First-principles data

crystal  space group  case  functional  result  experimental value
Y₂CuBr (yttrium copper bromide)  R-3m  -  r2SCAN  energy of formation -0.75 eV/atom  -
Hf3Ir3B2As  P-6  -  r2SCAN  shear modulus 103 GPa; Young's modulus 269 GPa  -
intermetallic Ir₂VGa  I4/mmm  -  r2SCAN  density 15.17 g/cm³; energy above competing phases 11 meV/atom; cohesive energy 5.99 eV/atom; states at Fermi level 0.63 per eV per atom  -
YMg₂F₇ (yttrium magnesium fluoride)  P-31m  -  r2SCAN  volume 11.2 Å³/atom  -
Cl₇Cs₃Cu₂O₄  Cm  -  r2SCAN  energy of formation -1.12 eV/atom  -
intermetallic CeNi₂Al₅  Immm  -  r2SCAN  density 4.89 g/cm³; cohesive energy 4.52 eV/atom; states at Fermi level 0.50 per eV per atom  -
aluminum antimonide (AlSb)  R-3m  -  PBE  energy of formation -0.08 eV/atom  AlSb (sphalerite, F-43m): formation enthalpy = -12.44 kcal/mol, or -0.2697 eV/atom (298 K, extrapolated from 800 K with constant ΔCp, solid-electrolyte emf)
Na₂CdCl₄ (sodium cadmium chloride)  Cmmm  -  r²SCAN+rVV10  calculated band gap 4.57 eV  -
lutetium tantalate (LuTaO₄)  I4₁/a  -  HSE06  calculated least direct gap 6.21 eV; density 9.75 g/cm³; energy above competing phases 22 meV/atom  LuTaO4 (phase not stated): density = 9.75 g/cm³
CsMnO2  I-42d  -  r2SCAN  energy above competing phases 102 meV/atom; states at Fermi level 0.33 per eV per atom  -
Li4GeS4  I-42m  -  r2SCAN  calculated least direct gap 3.69 eV  Li4GeS4 (orthorhombic, Pnma): band gap = 4.13 eV
intermetallic ZrIr₂  Fd-3m  -  PBE  bulk modulus 248 GPa  -
Sc₄GaAs (scandium gallium arsenide)  I422  -  r2SCAN  calculated band gap 0.00 eV  -
Ni2Al2Si  P-3m1  -  r2SCAN  energy of formation -0.59 eV/atom  -
CoVCl₆ (cobalt vanadium chloride)  R3  -  r²SCAN+U  net moment 0.00 μB/atom  -
intermetallic MgAl₃  Pm-3m  -  r2SCAN  volume 17.3 Å³/atom  -
MnCl2  P42/mnm  transition: Néel  r²SCAN+U fit to orders  Curie-Weiss temperature by the fit to orders -106 K; magnon bandwidth by the fit to orders 14 meV; magnon speed by the fit to orders 5.2 km/s  MnCl2 (trigonal, R-3m): Curie-Weiss temperature = -3.3 K
o-silicon diphosphide  Pbam  -  r²SCAN+rVV10  density 2.41 g/cm³; energy above competing phases 24 meV/atom; cohesive energy 4.12 eV/atom  -
gold(III) fluoride (AuF₃)  P6₁22  -  r²SCAN+rVV10  bulk modulus 32 GPa  -
alpha-uranium trioxide  P-3m1  -  HSE06  calculated least direct gap 3.41 eV; density 9.50 g/cm³  density = 7.3 g/cm³ (α, hexagonal); UO3 (P21): band gap = 2.17 eV (experimental value quoted from Idriss)
Rb2AgFeF6  Fm-3m  -  PBE  density 4.33 g/cm³; energy above competing phases -10 meV/atom; cohesive energy 3.84 eV/atom  -
RhSbSe  P213  -  r²SCAN+rVV10  volume 19.9 Å³/atom  -
UNiBeTe (uranium nickel beryllium telluride)  P2₁/m  -  r²SCAN+rVV10  energy of formation -0.53 eV/atom  -
K₂AgSb (potassium silver antimonide)  Cmcm  -  PBE  volume 35.2 Å³/atom  K2AgSb (C2221): volume = 33.97 Å³/atom (diffraction)
Al₂BaGeSi  I4mm  -  r2SCAN  volume 23.4 Å³/atom  -
CuZn2AlSe4  I-4  -  r2SCAN  density 5.03 g/cm³; energy above competing phases 2 meV/atom; cohesive energy 3.37 eV/atom  -
titanium diphosphide (TiP₂)  Pnma  no spin  r2SCAN  volume 14.2 Å³/atom  -
Fe₂IrH (iron iridium hydride)  P-3m1  double counting: fixed, kelvin: 600  PBEsol+DMFT at 600 K with a fixed double counting, paramagnetic  paramagnet's gap by DMFT 0.0 eV; mass enhancement by DMFT 3.6; electronic heat capacity coefficient γ by DMFT, per formula unit 50.3 mJ/(mol K²); paramagnet's largest lasting local moment along one axis by DMFT 1.7 μB; largest instantaneous local moment along one axis by DMFT 2.33 μB  -
intermetallic Hf₆Zr₂Co  Amm2  -  r2SCAN  energy of formation 0.04 eV/atom  -
O₄SSeZr₃  P4mm  -  r²SCAN+D4  calculated least direct gap 1.49 eV  -
HfMnCo2  Fm-3m  -  r2SCAN  largest atomic moment 3.49 μB; magnetisation 1.09 T; size of the spin polarisation at Fermi level 64 %; lead of parallel spins over the best other order 148.7 meV per magnetic atom  -
yttrium oxyselenide (Y₂O₂Se)  I4/mmm  -  r²SCANh  calculated least direct gap 3.68 eV; density 5.46 g/cm³  -